Simulation summary

1. H₂ScV (Pmmm): DFT-PBEsol mean atomic volume 10 Å^3/atom
2. La₂LuO₆Y (P3m1), -3% biaxial strain in (0001), no Poisson relaxation: SevenNet-l3i5 (machine-learned potential) strain energy Es 30.40 meV per atom, half-trace of the in-plane stress tensor (compression negative) -11.63 GPa
3. MgMnS₂ (P-4m2): r2SCAN+rVV10 net spin moment 0.0 μB/atom
4. AlB2-type hafnium diboride: PET-OMAD-S (machine-learned potential) E_form -1.0 eV atom⁻¹ [lab value: formation enthalpy = -1.16 eV/atom (298 K)]
5. CsK2Gd3F12 (Cm): PBE+U a 12.96 angstrom, b lattice parameter 7.181 angstrom, c-axis lattice parameter 7.504 angstrom, β angle of the conventional unit cell 120.6 °
6. ReRu₂Si (Fm-3m): DFT-PBEsol net spin moment 0.3 μB/atom
7. NaGdTi2O6 (I-42m): DFT-PBEsol E_form -3.1 eV atom⁻¹
8. ordered AlP₀.₇₅Sb₀.₂₅ (Amm2): PET-OMAD-S (machine-learned potential) lowest zone-center optical phonon frequency (negative if imaginary) 57.74 cm⁻¹
9. ordered Hf₀.₇₅Zr₀.₂₅O₂ (P-4m2): revPBE (remark: doubtful) hole effective mass (harmonic mean over directions) 1.245 m_e
10. CGeSnTa (P3m1): revPBE D(E) averaged from about 0.2 eV below to about 0.2 eV above EF 0.637 states/eV per atom
11. CuPt-ordered Ga₀.₅Al₀.₅As, at 1.5 gigapascals: HSE06@PBE calculated energy band gap 1.5 eV
12. Zn2AsI (P-6m2), at 2 GPa: DFT-PBE calculated energy band gap 0.0 eV
13. Br₂Cl₂Nb (Cm): PBE+D3(BJ) electron band mass 1.69 m_e
14. ClGe₂N, isolated sheet: DFT-PBE (remark: doubtful; without LO-TO splitting) highest phonon wavenumber at q = 0 (without LO–TO splitting) 647 cm⁻¹
15. Ba₃O₅Ti (I4/mcm), at 16 gigapascals: DFT-PBE (remark: doubtful) electron band mass 1.25 m_e
16. BiIn₂Sb (R3m), (0001) in-plane biaxial strain of +1.6%: PBE+D3(BJ) mean atomic volume 38 Å^3/atom
17. coesite (silica), (001) in-plane biaxial strain of +2.25%: DFT-r2SCAN (remark: doubtful) strain energy Es 7.162 meV per atom
18. h-boron nitride (P6₃/mmc), ε_[0001] = -1.5%, uniaxial: rev-vdW-DF2 mean atomic volume 9 Å^3/atom [lab value: unstrained BN (P63/mmc): volume = 9.04 Å³/atom (diffraction)]
19. L12 Co₃W: PET-OMat-S (machine-learned potential) Hill-averaged shear modulus GH 128.4 GPa, Hill-averaged Young's modulus 329.8 GPa, elastic stiffness constant C11 374.6 GPa, elastic stiffness constant C12 195.4 GPa, elastic stiffness constant C44 163.4 GPa, isotropic Poisson ratio (VRH) 0.285
20. CoGe₂Ni₃Si₂ (Pm): PET-OMat-S (machine-learned potential) mean atomic volume 13 Å^3/atom
21. ReS₂Te₂W (Pmn2₁): rev-vdW-DF2 D(E) averaged from about 0.4 eV below to about 0.4 eV above EF 0.308 states/eV per atom
22. AlGa₂Sb₃ (Cc): DFT-r2SCAN a 7.532 angstrom, b lattice parameter 13.04 angstrom, c-axis lattice parameter 7.534 angstrom, theoretical density 5.061 g cm⁻³, nearest-neighbor distance averaged over all atoms 2.659 angstrom, β angle of the conventional unit cell 109.5 °
23. Hf3Ti3C4 (P3m1): r2SCAN+rVV10 (remark: doubtful: it includes the strain energy of another functional's geometry) E_form -0.9 eV atom⁻¹
24. Ge₃Si₂Sn (I-4m2), (001) in-plane biaxial strain of +3%: DFT-PBEsol a 4.166 angstrom, c-axis lattice parameter 16.75 angstrom, theoretical density 4.487 g cm⁻³, nearest-neighbor distance averaged over all atoms 2.482 angstrom, smallest first-neighbour distance of germanium 2.454 angstrom, maximum distance from Ge to its first-shell neighbors 2.614 angstrom
25. NaCl-type scandium antimonide: AM05 D(E) averaged from about 0.2 eV below to about 0.2 eV above EF 0.181 states/eV per atom, ⟨vF⟩ 6.906 10⁵ m/s
26. ordered Hf₀.₂₅Zr₀.₅Ti₀.₂₅O₂ (I-42m): DFT-PBE electron band mass 2.98 m_e
27. ZrTi2Si2Ge (Cmmm), +1.5% uniaxial strain along [100], other dimensions held: rSCAN D(E) averaged from about 0.2 eV below to about 0.2 eV above EF 0.501 states/eV per atom, strain energy Es 2.537 meV per atom, uniaxial stress σ (positive in tension) 3.293 GPa
28. ordered Al₀.₅Ga₀.₅P₀.₅As₀.₅ (Pmc2₁): PBEsol+D3(BJ) calculated energy band gap 1.0 eV
29. S₈Sn₃Ti (R-3m), ε_[1-100] = +2%, uniaxial: DFT-r2SCAN calculated energy band gap 0.8 eV
30. Ta3CN2 (P63/mmc): DFT-PBE (remark: doubtful: it includes the strain energy of another functional's geometry) energy relative to the ordered P-3m1 structure -16.65 meV per atom
31. Pb₂Si (Imm2), ε_[100] = +1.5%, uniaxial: DFT (LDA) calculated energy band gap 0.0 eV
32. In4GaP5 (Imm2), +1.5% uniaxial strain along [001]: DFT-PBE hole effective mass (harmonic mean over directions) 0.092 m_e, strain energy Es 1.099 meV per atom, uniaxial stress σ (positive in tension) 0.940 GPa